Simulation summary

1. PbHg3Se2Te2 (Pm): GGA-PBE volume 35.9 Å³ per atom
2. Pb3HfTi2O9 (Cmmm), at 3 GPa: GGA-PBEsol volume 12.5 Å³ per atom
3. H2 O3 S1 (#1): r2SCAN+D3(BJ) volume 10.4 Å³ per atom
4. ordered Hf0.75Zr0.25O2 (#111), -0.5% isotropic strain within the (001) plane: GGA-PBE volume 11.1 Å³ per atom
5. C1 N5 Ti6 (#164): WC volume 9.5 Å³ per atom
6. SrSnNbTiO6 (F-43m), -1.5% biaxial strain in the (001) plane: PET-OMAD-S (machine-learned potential) volume 12.2 Å³ per atom
7. KLaHf2O6 (Pmm2): r²SCAN volume 13.7 Å³ per atom
8. Re1 Sn1 Te4 (#187), under an applied pressure of 4 GPa: rev-vdW-DF2 volume 25.3 Å³ per atom
9. chromic anhydride (#40): PBE+D3(BJ) volume 14.6 Å³ per atom [observed: volume 14.71 Å³/atom (diffraction)]
10. B2 ScRu (#221), uniaxially strained by -3% along [110]: GGA-PBEsol volume 15.8 Å³ per atom [observed: unstrained ScRu (Pm-3m): volume 16.43 Å³/atom (diffraction)]
11. InBNSb (P-6m2): vdW-DF-cx volume 19.6 Å³ per atom
12. Al2 As2 In1 P1 (#44): GGA-PBE volume 24.4 Å³ per atom
13. potassium yttrium tetrafluoride (#166), uniaxially strained by -1.2% along [11-20]: GGA-PBEsol volume 15.6 Å³ per atom [observed: unstrained KYF4 (P32): volume 15.83 Å³/atom (293 K, diffraction)]
14. Fe1 O6 Pb2 Ta1 (#225): PET-OMat-S (machine-learned potential) (remark: not the ground state) volume 12.7 Å³ per atom
15. C1 Mo2 N1 Ti2 (#44): GGA-PBEsol volume 12.2 Å³ per atom
16. Mg4SeTe3 (P-4m2), -0.75% biaxial strain in the (100) plane: GGA-PBEsol volume 31.2 Å³ per atom